Simulation summary

Ru (ruthenium), (0001) in-plane biaxial strain of +0.5%; GGA-PBEsol; lowest optical phonon at the zone centre (negative if imaginary) 195.8 cm⁻¹
GdRh in Pm-3m, #221, 4 GPa; r²SCAN; spin polarisation near the Fermi level -0.03 %; largest spin moment on one atom 6.852 μB
IrPt3Al6 in P3m1; PET-OMat-S (machine-learned potential); formation energy -0.95 eV/atom
HfGe2SiO8 in Pm, #6, (001) in-plane biaxial strain of +0.8%; GGA-PBEsol; volume 9.8 Å³/atom
Ti3PtSi4 in Pm, #6, (001) in-plane biaxial strain of +2%; GGA-PBE; density of states within about 0.2 eV of the Fermi level 0.676 states/eV per atom
Mn3O4 (manganese(II,III) oxide) in Fd-3m, #227; LDA; magnetic moment 1.29 μB/atom [expt.: Mn3O4 (body-centred tetragonal, I41/amd): saturation moment per atom 0.264 μB]
AgAsO3 in R3m, #160; GGA-PBE; volume 16.8 Å³/atom [expt.: AgAsO3 (Pca21): volume 13.57 Å³/atom (diffraction)]
Ag5In3Sb4 in Pmm2, #25, (001) in-plane biaxial strain of +1.6%; revPBE; density of states within about 0.4 eV of the Fermi level 0.369 states/eV per atom
K3Ta2NbO9 in P4/mmm, #123, shear strain of +2.25% between the [100] and [001] directions; PBE0@PBE; calculated band gap 4.14 eV
SnSi3Ge4 in Cm; rev-vdW-DF2 (remark: doubtful: it includes the strain energy of another functional's geometry); energy relative to the Cm order with 33% unlike pairs 9.158 meV/atom
alpha-PbO in P4/nmm, +2.25% biaxial strain in the (001) plane; PBE0@PBE; calculated band gap 2.89 eV [expt.: unstrained PbO (α-PbO litharge, tetragonal, P4/nmm): band gap 1.92 eV]
Sc3AlN4 in Cmmm; PW91; hole mass (harmonic mean over directions) 0.330 m_e
Co4Pd in Cmcm, #63, +3% [100] uniaxial strain, lateral dimensions fixed; GGA-PBE; density of states within about 0.2 eV of the Fermi level 0.922 states/eV per atom; spin polarisation near the Fermi level -66.41 %; largest spin moment on one atom 1.915 μB; energy relative to the unstrained cell 8.245 meV/atom; uniaxial stress, positive in tension 6.988 GPa
brannerite-type cadmium metavanadate, (010) in-plane biaxial strain of +1%; r2SCAN+rVV10; electron effective mass 1.70 m_e
HfZr3S8 in Amm2, #38; GGA-PBE; electron effective mass 0.27 m_e
WMoO5 in C2/m, C2/m order with 86% unlike pairs; GGA-PBEsol; formation energy -2.08 eV/atom
CdZn4S4Se in R3m; GGA-PBEsol; formation energy -0.72 eV/atom
cubic perovskite lanthanum cobaltite; PW91 (remark: doubtful); magnetic moment 0.31 μB/atom [expt.: LaCoO3 (perovskite, pseudocubic): saturation moment per atom 0.7 μB (10 K, per Co, at 25 kOe in plane; epitaxial film, tensile-strained on SrTiO3/Si(100), SQUID magnetometry)]
CdSiN2 in P-6m2; LDA; formation energy 0.58 eV/atom
RuNbO4 in Cmmm; LDA (remark: doubtful: it includes the strain energy of another functional's geometry); formation energy -2.11 eV/atom
TaCrN2 in P-6, #174; GGA-PBE; magnetic moment 0.29 μB/atom
MgRuAs2 in R3m, #160; rev-vdW-DF2; density of states within about 0.2 eV of the Fermi level 0.910 states/eV per atom; mean Fermi velocity 3.334 10⁵ m/s
Ta2O5 (tantalum pentoxide) in Pmmn, #59; GGA-PBE; longest distance from Ta to its first shell of neighbours 2.223 Å
Zn4InScO7 in P63/mmc, #194; HSE; calculated band gap 2.85 eV